DFT results

At the PET-OMAD-S (machine-learned potential) level, rhombohedral Ca2Rh3P (calcium rhodium phosphide) (R-3m) (remark: without LO-TO splitting) shows a highest phonon wavenumber at q = 0 (without LO–TO splitting) of 298 1/cm.
According to PBEsol, monoclinic ordered K0.5Na0.5AgC2N2 (P2/m) (at a pressure of 2 GPa) (remark: without LO-TO splitting) has a highest phonon wavenumber at q = 0 (without LO–TO splitting) of 2175 1/cm.
According to EAM (force field), monoclinic Mg-Pd-Ag-Au compound Mg3Pd6Ag2Au (C2/m) (+0.8% (001) biaxial strain) (remark: doubtful: it relaxed to a cell whose proportions differ from the given one's by over 8%; without LO-TO splitting) has a highest phonon wavenumber at q = 0 (without LO–TO splitting) of 332 1/cm.
At the r²SCAN level, cubic Hf-Ru-Al compound HfRuAl2 (F-43m) (remark: without LO-TO splitting) shows a highest phonon wavenumber at q = 0 (without LO–TO splitting) of 345 1/cm.
At the PBEsol level, hexagonal Nb4InGeN2 (P-6m2) (remark: without LO-TO splitting) shows a highest phonon wavenumber at q = 0 (without LO–TO splitting) of 555 1/cm.
At the rVV10 level, monoclinic Ga2TeS4 (C2/m) (remark: without LO-TO splitting) shows a highest phonon wavenumber at q = 0 (without LO–TO splitting) of 377 1/cm.
At the PBEsol level, trigonal TiMo3Si2C6 (P3m1) (under uniaxial strain of +0.75% in the [0001] direction) (remark: without LO-TO splitting) shows a highest phonon wavenumber at q = 0 (without LO–TO splitting) of 748 1/cm.
Experiment gives unstrained Tl3VSe4 (I-43m) a highest zone-centre phonon of 365.9 cm⁻¹ (300 K, Raman). At the r²SCAN level, cubic Tl3VSe4 (thallium vanadium selenide) (I-43m) ((111)-plane biaxial strain: +4.5%, cell clamped out of plane) (remark: without LO-TO splitting) shows a highest phonon wavenumber at q = 0 (without LO–TO splitting) of 368 1/cm.
At the PBEsol level, orthorhombic Ba2As2O7 (Imma) (remark: without LO-TO splitting) shows a highest phonon wavenumber at q = 0 (without LO–TO splitting) of 770 1/cm.
At the PET-OMat-S (machine-learned potential) level, TiHfGa6 (P4/mmm) (remark: without LO-TO splitting) shows a highest phonon wavenumber at q = 0 (without LO–TO splitting) of 215 1/cm.
According to MACE-MPA-0 (machine-learned potential), orthorhombic Sr2CdO3 (strontium cadmium oxide) (Immm) (remark: without LO-TO splitting) has a highest phonon wavenumber at q = 0 (without LO–TO splitting) of 592 1/cm.
According to PBEsol, monoclinic Ta4CN (C2/m) (remark: without LO-TO splitting) has a highest phonon wavenumber at q = 0 (without LO–TO splitting) of 680 1/cm.